| Crystal | Space group | System | Functional | Magnetic moment [μB/atom] | expt. |
|---|---|---|---|---|---|
| PtMnSe3S | - | nanosheet | PBE+U | 0.5 | - |
| L10 NiFe | P4/mmm | - | DFT (PBE) | 1.6 | NiFe (alloy, Fm-3m): saturation moment per atom = 1.64 μB (magnetic induction) |
| orthorhombic CoMnP | Pnma | (010)-oriented surface, 5.1 Å film | DFT (PBEsol) | 1.0 | - |
| orthorhombic BiGaFeMn | Pmn2_1 | (100)-oriented surface, 8.2 Å film | DFT (PBEsol) | 1.3 | - |